[r²SCAN] CuPdLiGe in No. 216: formation energy = -0.36 eV per atom
[r²SCAN] CdO in Fm-3m: formation energy = -1.26 eV per atom [expt.: formation enthalpy = -258.2 kJ/mol (fcc, 298 K)]
[rev-vdW-DF2] TlSr2N in No. 63: mean atomic volume = 26.0 Å³ per atom
[r²SCAN] BaRaS2 in No. 166: mean atomic volume = 34.7 Å³ per atom
[r²SCAN] InTi2B2 in No. 187: 300 K resistivity of 8-nm-wide square nanowires calculated with the r²SCAN functional = 23.6 μΩ·cm
[r²SCAN] LiAgMgS2 in P3m1: maximum eigenvalue of the hole effective-mass tensor = 3.29 m_e, VB1–VB2 splitting at the VBM = 0.08 eV, minimum same-k energy spacing from the lowest conduction band to the next near the conduction band minimum = 2.63 eV, smallest energy separation to the next band among states near the valence band maximum = 0.00 eV, splitting between the spin-up and spin-down conduction band minima = 0.00 eV, energy separation between the VBM and the opposite-spin valence band edge = 0.00 eV
[r²SCAN] Al3ScB8 in No. 191: solar absorptance αs (flat surface) = 39 %, plasmonic quality factor −ε1/ε2 at 532 nm = 0.35, reflectance at 532 nm = 41 %, visible light transmittance of a film 10 nm thick = 47 %
[r²SCAN+rVV10] LaLiI2 in No. 164: formation energy = -1.29 eV per atom
[r²SCAN] cubic RbClO4: formation energy = -0.71 eV per atom [expt.: RbClO4 (Pnma): formation enthalpy = -437.19 kJ/mol (298 K)]
[r²SCAN] CuKH3 in No. 139: formation energy = -0.07 eV per atom
[GGA-PBEsol] Ba2Ag3Ge5 in P-4m2, compare: unasked: V_PBEsol = 22.28 Å³ per atom, PBEsol formation energy = -0.369 eV per atom
[r²SCAN+rVV10] Fe3Rh2Sn in P-3m1: largest local moment = 3.25 Bohr magnetons, saturation magnetisation μ_0M_s = 1.42 T, spin polarization ratio at the Fermi energy (absolute value) = 43 %, energy by which FM order is favored over the best competing order = 33 meV per magnetic atom
[r²SCAN] Y3Pt4 in R-3: formation energy = -1.30 eV per atom
[r²SCAN, of the electrons alone, at long wavelengths] tetragonal Na3PO4: refractive index (RI) = 1.504, optical anisotropy Δn = 0.001 [expt.: refractive index = 1.493 (at 589 nm, least principal value)]
[r²SCAN+rVV10] Ga2ZnSe4 in No. 111: effective electron mass mn* in the direction of lowest mass = 0.18 m_e, effective electron mass mn* in the direction of largest mass = 0.18 m_e, electron DOS mass = 0.17 m_e, energy of the next band above the CBM at the same k-point, relative to the CBM = 0.61 eV, smallest splitting between the lowest and next conduction bands near the conduction band minimum = 0.55 eV, smallest principal effective mass of holes = 0.63 m_e
[r²SCAN+rVV10] Ag3Rb2BH4 in No. 143: mean atomic volume = 20.3 Å³ per atom
[r²SCAN+rVV10] BiSeI in No. 36: formation energy = -0.46 eV per atom [expt.: BiSeI (Pnma): formation enthalpy = -103 kJ/mol, or -0.355 eV per atom (at 298 K, by electromotive force measurements)]
[r²SCAN] Sb4O5 in No. 119: magnetic moment per atom = 0.00 Bohr magnetons per atom
[a learned potential, which relaxed it where DFT didn't] CoK3S4 in No. 217: volume from machine-learning force field relaxation without DFT refinement = 26.46 Å³ per atom, MLFF formation energy at the MLFF-optimized geometry = -0.748 eV per atom, ΔE_hull from MLFF-only structural relaxation = 235 meV atom⁻¹
[phonons at Γ and the response to a field (r²SCAN+rVV10)] pyrite-type MgTe2: static relative permittivity supplied to AMSET = 12.4, effective polar optical phonon energy ħω_po = 31 meV
[HSE] TaThN3 in No. 161: computed Eg (direct) = 3.05 eV, computed energy gap including spin-orbit interaction = 2.75 eV
[r²SCAN+rVV10] CaBiI in C2/m: D_calc = 5.43 g/cc, energy above the convex hull of competing phases = 160 meV atom⁻¹, cohesion energy = 3.14 eV per atom
[r²SCAN] Nb4TaHf in No. 123, spin polarization neglected: formation energy = 0.03 eV per atom
[DD-r²SCANH with spin-orbit coupling] rhombohedral NbKO3: computed band gap = 4.33 eV
[r²SCAN] Rh2O3 in R-3c: mean atomic volume = 10.6 Å³ per atom
[r²SCAN] Nb3AcK2O9 in No. 123: formation energy = -2.95 eV per atom
[GGA-PBEsol] Ti2SiAs3 in P-4m2: temperature coefficient of the phonon-limited resistivity at 300 K = 0.38 % per K, phonon-limited resistivity–density product at 300 K = 188.4 μΩ cm g/cm³
[r²SCAN] PtZnTeO6 in No. 150: D_calc = 8.07 g/cc, energy above the convex hull of competing phases = -21 meV atom⁻¹, cohesion energy = 4.01 eV per atom
[r²SCAN] GaLiRb2F6 in No. 225: static dielectric constant ε0 = 9.0
[r²SCAN] NbCoLiSe4 in No. 156: formation energy = -0.82 eV per atom
[HSE] K4NbSe4F in P-43m: computed Eg (direct) = 3.17 eV
[GGA-PBEsol] Cd3PdCa4 in No. 229: formation energy = -0.38 eV per atom